- ZrTiO4 (I41md): HSE06 hybrid DFT ΔH_f -3.35 eV/atom [experiment: ZrTiO4 (alloy, Pbcn): formation enthalpy = -3.496 eV/atom (298.15 K, oxide-melt solution calorimetry)]
- cubic perovskite BaMoO3 (Pm-3m), Te substituting for Mo, 12.5% Te: rev-vdW-DF2 (remark: doubtful: the cell's symmetry or starting geometry may have kept it from a lower structure) average DOS within approximately ±0.4 eV of the Fermi level 0.377 states/eV per atom
- TaNi2P2 (No. 164), (10-11) face, film thickness 13.8 Å: r2SCAN meta-GGA average nearest-neighbor distance ⟨d_NN⟩ 2.226 Å, height difference between the highest and lowest nuclei in the film 11.93 Å, minimum atomic pair distance r_min 2.099 Å
- scheelite-type CaMoO4 (I41/a), V substituting for Mo, 1 in 8: DFT-LDA cell spin magnetic moment 1.004 μB, maximum spin magnetic moment on a single atom 0.152 μB
- RhNi4 (No. 139), (001) face, film thickness 8.7 Å: r2SCAN meta-GGA E_vac − E_F 4.86 eV
- SrInN (No. 129), (100) face, film thickness 3.8 Å: HSE06 hybrid DFT calculated E_gap 1.14 eV
- Hf2PdSi2 (No. 12), (100) face, film thickness 13.4 Å: HSE06 hybrid DFT average DOS within approximately ±0.2 eV of the Fermi level 0.323 states/eV per atom
- Co5Al (No. 189): SevenNet-0 (machine-learned potential) bulk modulus 188 GPa